DFT results

crystal; space group; case; expt.; method; remark; result
tetragonal HfO2; -; Y_Hf defect, 1 in every 8 substituted; -; DFT-PBEsol; -; "cell parameter a 3.594 angstrom; c 5.132 angstrom; average nearest-neighbor distance at the 4-coordinate dopant site 2.276 angstrom; volume change per atom 2.368 %"
ZrSSe; -; neutral Se vacancy in a sheet, 36-atom cell, from the pure elements; -; PET-OMat-S (machine-learned potential); -; formation energy E_f 2.2 eV
In2AlAs2Sb(11-20) surface; P3m1, No. 156; thickness t = 8.6 Å; -; DFT (r2SCAN); -; CBM depth below vacuum 3.9 eV
CsCNO(100) surface; Pnma, No. 62; thickness t = 11.7 Å; -; DFT-PBE; doubtful: it includes the strain energy of another functional's geometry; γ_surf 0.1 J/m2
ThCr2Si2-type BaRu2As2; I4/mmm; -; a = 4.152, c = 12.25 Å (ThCr2Si2-type tetragonal, 300 K, powder XRD); DFT-PBE; -; "cell parameter a 4.201 angstrom; c 12.36 angstrom; ρ 7.451 g/cc; avg. NN distance r_NN 2.652 angstrom; shortest interatomic distance 2.441 angstrom"
Ag3Cu4Al3; P3m1; Pt substituting for Cu (site 3 of 4), 25% Pt; -; DFT (r2SCAN); -; density of states within about 0.4 eV of the Fermi energy 0.282 states/eV per atom
KLiTe; P4/nmm, No. 129; As_Te defect, doped at 1 in 8, biaxially strained by -1% in the (001) plane; -; DFT (r2SCAN); -; "total spin moment m_s of the cell 1 μ_B; largest atomic spin magnetic moment 0.296 μ_B"
Zn5SSe2Te2; R3m; (11-20) surface, 4.1 Å film; -; SevenNet-0+D3(BJ) (machine-learned potential); -; γ_surf 0.4 J/m2
Ba2ZrTiO6; Fm-3m; neutral Ba vacancy, 30-atom cell; -; DFT-PBE; -; "average outward displacement of the defect's nearest neighbors 0.047 angstrom; maximum change in position of a host atom 0.086 angstrom"
LaYSc2O6; Pmn21; -; -; DFT-PBEsol; doubtful; harmonic average of the effective mass of holes over crystal directions 1.015 m₀
Cd2Zn3S4Se; R3m, No. 160; V_Zn× defect (next to 4 S), vs. pure elements, 40 atoms/cell; -; r2SCAN+D4; -; formation energy E_f 4.4 eV
Ni2Pt6GeSi3; Pm; -; -; PET-OMat-S (machine-learned potential); -; ΔE_f -0.5 eV/atom
RuPt4; Immm, No. 71; -; -; PET-OMat-S (machine-learned potential); -; "Hill shear modulus 90.25 GPa; E_VRH 241.6 GPa"
FeCoTe2; P-4m2, No. 115; isolated sheet, 3-layer slab; -; DFT (r2SCAN); doubtful; work function Φ 4.1 eV
NaBiCl4; C2/m, No. 12; -; -; PBE+D3(BJ); -; "cell parameter a 11.74 angstrom; cell length b 4.095 angstrom; c 7.145 angstrom; ρ 3.682 g/cc; avg. NN distance r_NN 2.731 angstrom; β angle of the conventional unit cell 101.0 °"
Al2SeS; Pmn21; -; -; DFT-PBE; -; ΔE_f -0.7 eV/atom